Simulation summary

We ran MACE-MPA-0 (machine-learned potential) on rhombohedral KScO2 [R-3m] ((0001)-plane biaxial strain: +1.6%, cell clamped out of plane) (remark: without LO-TO splitting) and found that its highest Γ-point phonon frequency is 485 cm^-1.
When a two-dimensional crystal of MnZnPCl is calculated with PET-OMat-S (machine-learned potential) (remark: not the ground state), the enthalpy of formation is -0.43 eV/atom.
We ran PBEsol on hexagonal Ta2VC3 [P-6] (lattice fixed to that of Ta2VN3) and found that its mean nearest-neighbor separation is 2.064 angstrom and its mean distance d_avg of the 5 nearest atoms from the C site is 2.090 angstrom.
When orthorhombic ordered PtGe0.5Si0.5 [Pmm2] is calculated with r2SCAN+rVV10 (remark: doubtful: it includes the strain energy of another functional's geometry), the enthalpy of formation is -0.35 eV/atom.
We ran GLLB-SC on MgCd3Se2Te2 [P3m1] and found that its direction-averaged hole mass mh (harmonic mean) is 0.369 mₑ.
We ran PET-OMat-S (machine-learned potential) on CoNiSi2 [Pmm2] (+1.5% shear strain between [001] and [010]) and found that its E_strain is 1.010 meV/atom and its shear stress is 1.897 GPa.
We ran GFN1-xTB (tight binding) on orthorhombic ordered Sn0.25Si0.25Ge0.5 [Pmm2] ((010) in-plane biaxial strain of -2%) and found that its E_strain is 6.042 meV/atom and its mean in-plane stress (negative in compression) is -1.767 GPa.
We ran MACE-MPA-0 (machine-learned potential) on orthorhombic TaGaB4 [Pmmm] (remark: doubtful: it relaxed to a cell whose proportions differ from the given one's by over 8%) and found that its min. optical phonon freq. at Γ (imag. as negative) is -41.06 cm^-1.
When tetragonal HfTiZr2O8 [I-42m] ((110)-plane biaxial strain: +1.5%, cell clamped out of plane) is calculated with PBE, the mean nearest-neighbor separation is 1.996 angstrom, the shortest O–X distance (X in the first shell) is 1.861 angstrom and the longest center-to-vertex distance in the O coordination polyhedron is 2.261 angstrom.
When orthorhombic ordered Sn0.25Si0.75C [Amm2] is calculated with r²SCAN, the volume is 11.7 Å^3/atom.
When orthorhombic GaBO2S [Ima2] is calculated with AM05, the calculated minimum vertical band gap is 2.195 eV.
When rhombohedral RbZn2BO3H2 [R32] (lattice fixed to that of RbZn2BO3F2) is calculated with PBEsol+D3, the calculated electronic band gap is 4.09 eV.
We ran rVV10 on trigonal ordered Sn1.5Ge0.5C [P3m1] (at 2 GPa) and found that its volume is 20.1 Å^3/atom.
We ran LAK on MnFeAs [P4/nmm] (+3% uniaxial strain along [110], other dimensions held) and found that its total magnetic moment per atom is 0.00 μ_B/atom.
When trigonal Hg4SSeTe2 [P3m1] is calculated with r²SCAN, the mass density is 7.652 g/cc, the mean nearest-neighbor separation is 2.699 angstrom, the unit-cell parameter a is 4.473 angstrom, the lattice constant c is 14.64 angstrom and the mean distance d_avg of the 4 nearest atoms from the Hg site is 2.744 angstrom.
When orthorhombic La3ReO8 [Cmcm] (+0.5% axial strain in the [100] direction) is calculated with PBEsol, the volume is 13.8 Å^3/atom. Experimentally, unstrained La3ReO8 (P21/m) has a volume of 13.90 Å³/atom (diffraction).
We ran rev-vdW-DF2 on rhombohedral Mn2PBr [R3m] and found that its total magnetic moment per atom is 0.49 μ_B/atom.
When wurtzite ZnS [P63mc] is calculated with rev-vdW-DF2, the volume is 20.1 Å^3/atom. In the lab, it shows a volume of 19.81 Å³/atom (diffraction).
When rhombohedral Ca3MnNiO6 [R-3c] is calculated with PBE+U, the unit-cell parameter a is 9.197 angstrom and the lattice constant c is 10.65 angstrom. When it is measured, a = 9.096, c = 10.567 Å (K4CdCl6 type).
We ran PBEsol on hexagonal SiO2 [P6_222] (uniaxially strained by -4.5% along [1-100], zero transverse strain) and found that its electron band mass is 0.53 mₑ. Measurements on SiO2 (amorphous) find an electron mass of 0.5 m_e (film, tunnelling effective mass, thermally grown thin oxide, Fowler-Nordheim tunnelling).
When orthorhombic SiC [Pmm2] is calculated with PBE, the electronic DOS in a window of about ±0.2 eV centered on the Fermi energy is 0.169 states/eV per atom.
We ran PBE on orthorhombic ordered Ge0.25Si0.75 [Fmm2] (-1.5% axial strain in the [001] direction) and found that its E_strain is 1.487 meV/atom and its tension-positive uniaxial stress is -1.399 GPa.
When a sheet of TiSnS2Se2 (+1% biaxial strain in its plane) is calculated with SevenNet-l3i5 (machine-learned potential), the E_strain is 1.643 meV/atom and the mean normal membrane stress (tension positive) is 0.658 N/m.
When Cd3SeTe2 [P63mc] is calculated with SevenNet-l3i5 (machine-learned potential), the min. optical phonon freq. at Γ (imag. as negative) is 17.97 cm^-1.